Q: What does HSE06+D3(BJ) give for 2H-NbS2 [P63/mmc] (+3% uniaxial strain along [11-20], other dimensions held)?
A: The calculated band gap is 0.0 eV.
When unstrained NbS2 (2H, P63/mmc) is measured, the band gap is 0 eV (a metal, no gap).

Q: What does PBEsol give for CsMg4As3 [P4/mmm]?
A: The mean electron effective mass is 0.34 m_e.

Q: What does PBEsol give for tetragonal Rb2H2S [I4/mmm]?
A: The formation energy is -0.6 eV/atom.

Task: estimate the PBEsol result for Heusler ZrPd2Al (remark: without LO-TO splitting).
Answer: highest zone-center phonon frequency 243 cm-1

Q: What does vdW-DF3-opt2 give for orthorhombic VIr3 [Pmmn]?
A: The volume is 14 Å³/atom.
When VIr3 (Pm-3m) is measured, the volume is 13.85 Å³/atom (diffraction).

Q: What does optB86b-vdW give for VMo2Co9 [P-3m1]?
A: The calculated band gap is 0.0 eV.

Q: What does PBEsol+D3(BJ) give for tetragonal NaH2N [P-421m] (-1.5% biaxial strain parallel to (001), zero out-of-plane strain)?
A: The lowest optical phonon at the zone centre (negative if imaginary) is 164.7 cm⁻¹.

Task: estimate the r²SCAN result for tetragonal CsRbCa2P2 [P4mm].
Answer: mean electron effective mass 0.30 m_e

Q: What does PET-MAD-S 1.6 (machine-learned potential) give for hexagonal Al3NP2 [P63mc]?
A: The bulk modulus is 98 GPa.

Q: What does HSE06 give for Ru [R-3m] (remark: without LO-TO splitting)?
A: The highest zone-center phonon frequency is 282 cm-1.

Q: What does HSE06 give for orthorhombic Cs3Au2Cl [Immm]?
A: The density is 4.711 g/cm³, the mean distance to the nearest neighbour is 3.594 Å, the lattice constant a is 5.132 Å, the lattice constant b is 7.302 Å, the lattice constant c is 15.58 Å and the mean distance from the Cl site to its 6 nearest neighbours is 3.572 Å.

Q: What does HSE06 give for SnO2 [Pbca] (+0.5% biaxial strain in the (001) plane)?
A: The lattice constant a is 5.096 Å, the lattice constant b is 10.04 Å, the lattice constant c is 5.121 Å, the density is 7.644 g/cm³, the mean distance to the nearest neighbour is 2.066 Å and the shortest distance from O to its first shell of neighbours is 2.041 Å.
Experimentally, unstrained SnO2 (tetragonal, P42/mnm) has a density of 7 g/cm³.

Task: estimate the HISS result for tetragonal Ti2Ru3Al [P4/mmm] (remark: without LO-TO splitting).
Answer: highest zone-center phonon frequency 391 cm-1

Task: estimate the PET-MAD-S 1.6 (machine-learned potential) result for hexagonal Cs4Na2PAs [P-6m2] (remark: without LO-TO splitting).
Answer: highest zone-center phonon frequency 155 cm-1

Task: estimate the SOGGA result for Sr2CaO3 [P-3m1].
Answer: bulk modulus 100 GPa

Q: What does r²SCAN give for InGaSTe2 [Cc]?
A: The lowest optical phonon at the zone centre (negative if imaginary) is 40.12 cm⁻¹, the mean electronic relative permittivity is 7.253 and the long-wavelength refractive index (mean over directions) is 2.693.